First-principles data

tetragonal MnFePd₆ (P4/mmm, no. 123) by SevenNet-l3i5 (machine-learned potential) → volume 15 Å3/atom
hexagonal ReTe₂ (P6₃/mmc, no. 194) by LAK (remark: doubtful: it includes the strain energy of another functional's geometry) → heat of formation 0.2 eV atom⁻¹
rhombohedral CdZnSSe (R3m, no. 160) by PET-MAD-S 1.6 (machine-learned potential) → heat of formation -0.9 eV atom⁻¹
B2 ScRu, +3% biaxial strain parallel to (111) by DFT-PBEsol → volume 16 Å3/atom; vs experimental value: unstrained ScRu (Pm-3m): volume 16.43 Å³/atom (diffraction)
orthorhombic B₃Sb₂As (Imm2, no. 44), -1.5% biaxial strain parallel to (001) by DFT (LDA) → volume 16 Å3/atom
orthorhombic ordered Ge₀.₂₅Si₀.₇₅O₂ (Fmm2, no. 42), under an applied pressure of 6 GPa by rigid-ion Morse (force field) → volume 18 Å3/atom
monoclinic Nb₃TiSe₈ (C2/m, no. 12) by SevenNet-l3i5 (machine-learned potential) → volume 22 Å3/atom
trigonal InGa₃Se₃S (P3m1, no. 156) by SevenNet-l3i5+D3(BJ) (machine-learned potential) → volume 25 Å3/atom
Cd3BiPAs2 (P-6m2) by DFT-PBEsol (remark: doubtful) → density of states N(E) averaged over approximately EF ± 0.2 eV 0.165 states/eV per atom
cubic LaB₆ (Pm3̄m, no. 221) by PET-MAD-S 1.6 (machine-learned potential) → volume 10 Å3/atom; vs experimental value: volume 10.26 Å³/atom (diffraction)
tetragonal KCuO (P4/mmm, no. 123) by DFT-PBE → density ρ 3.311 g/cc, average nearest-neighbor distance 2.161 Å, cell parameter a 4.057 Å, c-axis length 3.615 Å, average distance from the K site to its 2 nearest neighbors 2.869 Å; vs experimental value: KCuO (KAgO type, I-4m2): density 3.27 g/cm³ (directly measured density)
SnBr4 (P21/c), at 4 GPa by DFT (LDA) → computed lowest direct bandgap 1.898 eV
24R-SiC (R3m) by PET-OMAD-S (machine-learned potential) → volume 10 Å3/atom; vs experimental value: volume 10.37 Å³/atom (24-layer polytype, diffraction)
Cs3BrI2 (P4/mmm), +1.5% biaxial strain in the (001) plane, other dimensions held by DFT-HSE06 → computed lowest direct bandgap 5.008 eV
hexagonal TaVN₂ (P6̄m2, no. 187), under an applied pressure of 6 GPa by DFT-PBEsol → volume 9 Å3/atom
Mg2SnGeO4 (Cm), -3% uniaxial strain along [100], other dimensions held by DFT (LDA) → harmonic mean of the directional hole effective masses 0.624 m0